crystal & space group & case & theory & remark & result & expt. \\
\hline
BeZnO₂ & No. 156 & biaxially strained by -0.75% in the (0001) plane & DFT-r2SCAN & - & theoretical direct gap Eg,dir 2.641 eV & - \\
Se & No. 152 & biaxially strained by +1.5% in the (0001) plane & SCAN & - & average electron effective mass 0.14 m0 & - \\
Fe5CuSe6 & R-3 & - & MACE-MPA-0 (machine-learned potential) & - & mean atomic volume 16 Å³/atom & - \\
CSi5 & Imm2 & - & DFT (LDA) & - & electronic density of states near the Fermi level (within about 0.2 eV) 0.067 states/eV per atom; Hill shear modulus 81.20 GPa; modulus of elasticity (Hill average) 198.9 GPa & - \\
CuGaTe₂ & - & freestanding sheet & PBE+D3 & doubtful & work function 5.3 eV & - \\
YCo5 & P6/mmm & - & DFT (LDA) & - & net magnetic moment μ 1.1 μB per atom & saturation moment per atom = 1.35 μB \\
MnSe & No. 216 & ↑↓↑↓ spin stacking of (111) planes & DFT-r2SCAN & - & theoretical electronic band gap 1.8 eV & MnSe (F-43m): band gap = 3.4 eV (film) \\
ordered SbSBr₀.₂₅I₀.₇₅ & No. 6 & [001] axis strained uniaxially by +1% & HSE06@PBE & doubtful: the step to a band edge, which was taken from another method's bands, may not hold here & theoretical electronic band gap 2.2 eV & - \\
CoMnV₂O₇ & No. 5 & - & DFT-PBEsol & - & formation energy -1.9 eV/atom & - \\
B1 NdS & - & [001] axis strained uniaxially by -1.2% & DFT-PBE & - & net magnetic moment μ 1.8 μB per atom & - \\
Zn2SnSiO6 & R3 & +1% biaxial strain in the (11-20) plane & PET-MAD-S 1.6 (machine-learned potential) & - & mean atomic volume 10 Å³/atom & - \\
Nd₂O₂Se & No. 164 & - & DFT-PBEsol & - & highest spin moment of any atom 2.831 μB & - \\
Al₂B₄N₃Sb₃ & No. 38 & - & HSEsol & - & theoretical electronic band gap 0.0 eV & - \\
La₂Fe₃AuSi₄ & No. 115 & - & DFT-r2SCAN & not the ground state; doubtful & formation energy -0.5 eV/atom & - \\
TiMo₂CN₂ & No. 164 & - & WC & - & electronic density of states near the Fermi level (within about 0.2 eV) 0.489 states/eV per atom & - \\
LuScTaNbO₈ & No. 3 & biaxially strained by +4.5% in the (010) plane & DFT-HSE06 & - & theoretical direct gap Eg,dir 4.801 eV & - \\